Computed values

When CdMgS3Zn (space group P3m1) is calculated with WC, the atomic volume is 22.5 Å³ per atom.

We ran GGA-PBEsol on PbS6Sr2Zr (space group P-3m1) (at 4.5 GPa) and found that its atomic volume is 22.0 Å³ per atom.

When BGa7P8 (space group Pm) is calculated with PET-OMAD-S (machine-learned potential), the atomic volume is 18.8 Å³ per atom.

We ran PBE+D3(BJ) on PbGeI6 (space group P312) and found that its atomic volume is 38.3 Å³ per atom.

In the lab, PbTe (Fm-3m) shows a volume of 33.60 Å³/atom (diffraction). We ran GGA-PBE on rock-salt PbTe (space group Fm-3m) and found that its atomic volume is 35.4 Å³ per atom.

We ran PET-OMat-S (machine-learned potential) on AlIn3Sb4 (space group Pmm2) and found that its atomic volume is 34.8 Å³ per atom.

In the lab, Cr2FeS4 (Fd-3m) shows a volume of 17.85 Å³/atom (diffraction). When thiospinel Cr2FeS4 is calculated with GGA-PBEsol, the atomic volume is 16.3 Å³ per atom.

When Ta3NbSe16I2 (space group F222) is calculated with PET-OMat-S+D3(BJ) (machine-learned potential), the atomic volume is 25.3 Å³ per atom.

As measured, GeSe (Pnma) has a volume of 22.57 Å³/atom (diffraction). When rhombohedral GeSe (space group R3m) is calculated with GGA-PBE, the atomic volume is 23.7 Å³ per atom.

As measured, unstrained Cu3As (I-43d) has a volume of 13.91 Å³/atom (diffraction). When Cu3As (space group I-43d) (-2.25% uniaxial strain along [001]) is calculated with PET-OMAD-S (machine-learned potential), the atomic volume is 13.4 Å³ per atom.

When AsIMg2 (space group R3m) ((0001) biaxial strain, ε = +3%) is calculated with PBE+D3(BJ), the atomic volume is 32.0 Å³ per atom.

We ran GGA-PBEsol on CaMg4Sc (space group P-6m2) and found that its atomic volume is 25.1 Å³ per atom.

When Ti6Co16Ge7 (space group Fm-3m) is calculated with GGA-PBE, the atomic volume is 12.5 Å³ per atom.

We ran r²SCAN on As2Hf2S (space group P-3m1) and found that its atomic volume is 23.9 Å³ per atom.

When O3SrTi (Pm-3m) is measured, the volume is 11.85 Å³/atom (diffraction). We ran revTPSS on cubic O3SrTi and found that its atomic volume is 12.1 Å³ per atom.

We ran GGA-PBEsol on RbGaTe2 (space group P63/mmc) and found that its atomic volume is 31.6 Å³ per atom.

When tetragonal As2BaNi2 is calculated with GGA-PBEsol, the atomic volume is 19.2 Å³ per atom.

When As2Ga2In3P3 (space group Imm2) is calculated with GFN1-xTB (tight binding), the atomic volume is 24.8 Å³ per atom.

We ran MACE-MPA-0 (machine-learned potential) on AsAuO6Sn2 (space group Pmm2) and found that its atomic volume is 13.7 Å³ per atom.

We ran GGA-PBEsol on N4NbTa3 (space group Pmm2) and found that its atomic volume is 10.5 Å³ per atom.

We ran GGA-PBEsol on Cu3Te2 (space group P4mm) (+1.5% biaxial strain in the (001) plane) and found that its atomic volume is 19.1 Å³ per atom.

We ran GGA-PBE on Al3O6Sc (space group Cm) ((100) biaxial strain, ε = -0.5%) and found that its atomic volume is 9.9 Å³ per atom.

When MoS6W (space group P4mm) is calculated with WC, the atomic volume is 28.8 Å³ per atom.

We ran PBE+U on BaMn3Ni4O12 (space group Im-3) and found that its atomic volume is 10.5 Å³ per atom.

Experimentally, PbZrO3 (Pbam) has a volume of 14.25 Å³/atom (300 K, diffraction). We ran r²SCAN on cubic PbZrO3 (space group Pm-3m) and found that its atomic volume is 14.4 Å³ per atom.

Experimentally, CSi (24-layer polytype, R3m) at ambient pressure has a volume of 10.37 Å³/atom (diffraction). We ran SevenNet-l3i5 (machine-learned potential) on 24R-CSi (at 1.5 GPa) and found that its atomic volume is 10.4 Å³ per atom.

When Br6Cs2PbZn (space group I4/m) is calculated with PET-OMat-S+D3(BJ) (machine-learned potential), the atomic volume is 34.8 Å³ per atom.

We ran GGA-PBEsol on SSn2Te (space group Pm) and found that its atomic volume is 29.1 Å³ per atom.

Measurements on unstrained BaMnO3 (R-3m) find a volume of 12.93 Å³/atom (diffraction). We ran PET-OMat-S (machine-learned potential) on 4H-BaMnO3 ((11-20) biaxial strain, ε = -3%) (remark: not the ground state) and found that its atomic volume is 12.8 Å³ per atom.

We ran PET-OMat-S (machine-learned potential) on As2Ga3Sb (space group P3m1) and found that its atomic volume is 25.9 Å³ per atom.

When WMo3S7Se (space group P3m1) (+1% biaxial strain in the (0001) plane) is calculated with r2SCAN+rVV10, the atomic volume is 18.7 Å³ per atom.

In experiments on ZnSiO3 (C2/c), the volume is 11.05 Å³/atom (diffraction). When ZnSiO3 (space group R32) is calculated with GGA-PBE, the atomic volume is 9.2 Å³ per atom.